Simulation summary

compound; symmetry; case; theory; remark; result; experiment
Pb2MnO4; P-421c; -; optB86b-vdW; -; Mn spin moment 2.33 Bohr magnetons; -
B6Nd; Pm-3m; -; vdW-DF2; -; "isotropic shear modulus 107 GPa; polycrystalline elastic modulus E 265 GPa; isotropic Poisson ratio ν 0.235; C11 432 GPa; C12 33.9 GPa; C13 33.9 GPa"; C11 469 GPa (single crystal, 200 K, ultrasonic), C12 73 GPa (single crystal, 200 K, ultrasonic)
galena (PbS); Fm-3m; -; GGA-PBEsol; -; "isotropic shear modulus 32.9 GPa; polycrystalline elastic modulus E 83.5 GPa; isotropic Poisson ratio ν 0.269; C11 149 GPa; C12 15.7 GPa; C13 15.7 GPa"; shear modulus 31.9 GPa (galena, 298 K, isotropic average), Young's modulus 70.2 GPa (rock salt, ultrasonic sound velocity), Poisson's ratio 0.267 (treated as isotropic solid), C11 124 GPa (galena, 298 K), C12 29.8 GPa (galena, single crystal, 298 K)
half-Heusler MnPtSn; -; -; r²SCAN; -; lattice parameter a 6.212 Å; a = 6.264 Å (polycrystal)
fluorite-type AuGa2; -; -; RPBE; -; "isotropic shear modulus 16.6 GPa; polycrystalline elastic modulus E 45.5 GPa; isotropic Poisson ratio ν 0.373; C11 73.8 GPa; C12 52.4 GPa; C13 52.4 GPa"; -
EuF2; Fm-3m; -; AM05; -; lattice parameter a 5.794 Å; a = 5.84 Å (powder diffraction)
zircon-type O4PTb; -; -; DFT-LDA; -; highest Γ-point phonon frequency including LO-TO splitting 1185 cm-1; -
RhSb3; Im-3; -; rVV10; -; "C33 160 GPa; C44 42.4 GPa; C66 42.4 GPa"; -
LuPrSe3; Cmcm; -; vdW-DF3-opt2; 4f levels left out; calculated energy gap 0.36 eV; band gap 1.56 eV (powder, diffuse reflectance)
CdCl2-type Cl2Ni; R-3m; -; GGA-PBE; -; Ni spin moment 1.48 Bohr magnetons; ordered moment 2.11 μB (for Ni)
YbAl2; Fd-3m; -; GGA-PBE; -; lattice parameter a 7.869 Å; a = 7.884 Å (powder XRD)
CuRbSe3Zr; Cmcm; geometry optimized at the r²SCAN+rVV10 level; B3LYP; -; calculated minimum direct band gap 1.39 eV; band gap 0.95 eV (diffuse reflectance)
blue bronze K3Mo10O30; -; -; RPBE; -; ΔEf -1.90 eV per atom; -
As2LaPd2; I4/mmm; -; r²SCAN; -; "lattice parameter a 4.338 Å; c-axis lattice parameter 10.406 Å"; -
MoO7TeZn2; P2_1; -; rVV10; -; cell volume per atom 14.6 Å³/atom; volume 14.14 Å³/atom (293 K, diffraction)
alpha-F2HK; -; -; GGA-PBE; -; "lattice parameter a 5.749 Å; c-axis lattice parameter 6.925 Å"; a = 5.668, c = 6.801 Å (X-ray diffraction)
Ga4Mn; Im-3m; -; vdW-DF2; -; ΔEf -0.10 eV per atom; -
rock-salt HfN; -; -; SCAN; -; ΔEf -1.85 eV per atom; formation enthalpy -369.3 kJ/mol (298 K)
monazite-type CrO4Pb; -; -; PBEsol, Reuss's bound at 300 K, on the crystal relaxed again in that; -; bulk modulus B 37 GPa; bulk modulus 57 GPa (powder, 295 K, X-ray diffraction in a diamond cell)
B2Fe2O5; P-1; using the r2SCAN+U-optimized structure; G0W0@r2SCAN; -; calculated energy gap 2.90 eV; band gap 3.6 eV (absorption edge from diffuse reflectance)
LiSrBO3; P21/c; -; PBE+D3; -; ΔEf -2.73 eV per atom; -
K4Nb2S11; Pca2_1; geometry optimized at the r²SCAN+rVV10 level; LC-ωPBE; -; calculated minimum direct band gap 7.22 eV; -
cubic CoO; Fm-3m; using the r2SCAN+U-optimized structure; HSE; on the structure from r²SCAN+U; ε∞ 4.91; electronic permittivity 5.4 (295 K)
lacunar spinel AlS8V4; F-43m; -; r²SCAN; -; ΔEf -1.21 eV per atom; -
rock-salt ClRb; -; -; GGA-PBEsol; without LO-TO splitting; highest optical phonon frequency at Γ 113 cm-1; ClRb (Fm-3m): highest zone-centre phonon 118 cm⁻¹ (film, far-infrared transmission)
A15 GeV3; -; -; BLYP; -; V spin moment 0.00 Bohr magnetons; -
CsInTe2; C2/c; -; HSE; -; calculated energy gap 2.25 eV; CsInTe2 (I4/mcm): band gap 2.16 eV
F6Rb2Zr; P-3m1; -; PBE0; -; ΔEf -3.56 eV per atom; -
PtSe2; P-3m1; -; r²SCAN; without LO-TO splitting; highest optical phonon frequency at Γ 230 cm-1; -
α-PtZr; -; -; PBE0; -; cell volume per atom 19.0 Å³/atom; PtZr (Pm-3m): volume 18.13 Å³/atom (diffraction)
AuHf2; I4/mmm; -; GGA-PBE; -; ΔEf -0.44 eV per atom; -
tetragonal BiBrO; P4/nmm; -; r2SCAN+rVV10; -; highest Γ-point phonon frequency including LO-TO splitting 527 cm-1; -